Computed values

Within r²SCAN, Pdᵢ× in Ca₂Pd₉Sb₄ (P3̄m1, trigonal) (calculated in a cell of 45 atoms) is found to have a largest shift of a host atom of 0.286 Å.
Within MACE-MPA-0 (machine-learned potential), the (101̄0) Mg₃Y₃Au₂Ga surface (P6̄2m, hexagonal) (13.1 Å thick) is found to have a surface energy of 1.03 J/m².
Within r²SCAN, Zrᵢ× in K₃ZrNb₂O₉ (P3̄m1, trigonal) (calculated in a cell of 30 atoms) is found to have a density of states within about 0.4 eV of the Fermi level of 0.221 states/eV per atom.
the (1 1 0) Ru₄Pt₃ surface (I4/mmm, tetragonal) (9.5 Å thick) was studied in r2SCAN+D3(BJ)-ATM+SOC (remark: doubtful: it includes the strain energy of another functional's geometry), where its surface energy equals 3.09 J/m².
Within r²SCAN, V_As× (site 1 of 3) in Ga₃PAs₂ (C222, orthorhombic) (calculated in a cell of 24 atoms) is found to have a calculated widest gap near the Fermi level of 0.211 eV and a calculated gap between filled and empty levels of 0.000 eV.
Within PET-OMat-S (machine-learned potential), the (1 0 0) Pd₃Ni₇ surface (C2/m, monoclinic) (6.4 Å thick) is found to have a surface energy of 1.95 J/m².
Within GGA-PBEsol, the (1 1 0) Rb₂IrO₂F₄ surface (C2/m, monoclinic) (15.5 Å thick) is found to have a work function of 4.04 eV.
Within vdW-DF-C09, V_Ge× in Cu₂MnGeSe₄ (Pmn2₁, orthorhombic) (calculated in a cell of 32 atoms) is found to have a net spin moment of the cell of 16 μB and a largest spin moment on one atom of 4.305 μB.
Within HSE12s, the (010) surface of FeAs4 (C2/m) (11.2 Å film) (remark: doubtful: it includes the strain energy of another functional's geometry) is found to have a surface energy of 0.33 J/m².
Within r²SCAN, Ga_Sn in InSnSb (P3m1, trigonal) (25% Ga doping) is found to have a density of states within about 0.4 eV of the Fermi level of 0.355 states/eV per atom.
W8Ru (I4/mmm) was studied in SCAN+rVV10, where its calculated band gap equals 0.00 eV.
Within MACE-MPA-0 (machine-learned potential), Ca₂GeTe₃ (Immm, orthorhombic) is found to have a shear modulus (Hill average) of 25.71 GPa, a Young's modulus (Hill average) of 63.99 GPa, a Poisson's ratio (Hill average) of 0.244, a longitudinal speed of sound in a polycrystal of 3.997 km/s, a transverse speed of sound in a polycrystal of 2.325 km/s and an elastic Debye temperature of 244.0 K.
Within HSE, Te_Sb (next to 4 In) in ordered In₀.₈Al₀.₂As₀.₆Sb₀.₄ (R3m, rhombohedral) (sublattice concentration 1/8) is found to have a substitution energy of 0.06 eV.
the (1 0 1) AuCu₈ surface (I4/mmm, tetragonal) (9.9 Å thick) was studied in EAM (force field), where its surface energy equals 1.49 J/m².
Mg₄La₂PtPd (Amm2, orthorhombic) was studied in HISS, where its density of states within about 0.2 eV of the Fermi level equals 0.429 states/eV per atom.
Within GGA-PBEsol, the (0 0 1) Ag₂CuIn₄ surface (C2/m, monoclinic) (5.4 Å thick) is found to have a surface energy of 0.72 J/m².
A (100)-cut slab of Rh₂Ge (ca. 11 Å thick) was studied in r²SCAN, where its work function equals 4.56 eV.
the (112̄0) SrAu₆Ge surface (R3̄m, rhombohedral) (10.3 Å thick) was studied in r²SCAN, where its work function equals 4.70 eV.
Cs₂BaCd₂S₄ (C2/m, monoclinic) was studied in GGA-PBEsol, where its volume equals 31.1 Å³ per atom.
Within SevenNet-0 (machine-learned potential), VCo2NiSi5 (Imm2) is found to have a bulk modulus of 173 GPa.
Within HSE, ordered CdS₀.₇₅Se₀.₂₅ (P4̄m2, tetragonal) is found to have a calculated widest gap near the Fermi level of 1.901 eV and a calculated gap between filled and empty levels of 1.901 eV.
Within GGA-PBEsol, the (1 0 0) Re₃Ru surface (Imm2, orthorhombic) (8.2 Å thick) is found to have a density of states within about 0.2 eV of the Fermi level of 0.770 states/eV per atom.
LuYO₄ (Cm, monoclinic) was studied in TM, where its calculated band gap equals 3.95 eV.
BaW₂O₆ (P3̄1m, trigonal) was studied in r²SCAN, where its formation energy equals -2.43 eV per atom.
CsRbMgI₄ (I4mm, tetragonal) was studied in vdW-DF2, where its formation energy equals -1.62 eV per atom.
A sheet of VPt2SSe5 (Cm) (1 layer) was studied in DFT-LDA, where its largest spin moment on one atom equals 1.147 μB.
HfGe (Fm3̄m, cubic) was studied in AM05, where its calculated band gap equals 0.00 eV. Measurements on HfGe (Pnma) find a band gap of 0 eV (metallic, no gap).
Within rVV10, Al_Ag× (site 3 of 3) in Ag₅Al (P4/mmm, tetragonal) (Ag-rich environment, 24 atoms per supercell) (remark: doubtful: it includes the strain energy of another functional's geometry) is found to have a formation energy of -0.23 eV.
A neutral Ga-on-Ge antisite (site 5 of 5) in Ti4GaGe7 (C2) (48-atom cell) was studied in HSE, where its density of states within about 0.4 eV of the Fermi level equals 0.233 states/eV per atom.
Pb_Bi in a sheet of NiBi₂F₈ (sublattice concentration 1/6) was studied in SCAN+rVV10 (remark: not the ground state), where its electron affinity equals 7.66 eV.
Al substituting for Sn (6-fold site) in PdNiAu2Sn4 (P2/m) (1 in 16) was studied in r²SCAN, where its density of states within about 0.4 eV of the Fermi level equals 0.393 states/eV per atom.
A (112̄0)-cut slab of V₃PO₇ (thickness t ≈ 8 Å (ordered-cell indices), Ti substitution at the outermost V sites) was studied in HSE, where its magnetic moment equals 0.45 μB per atom.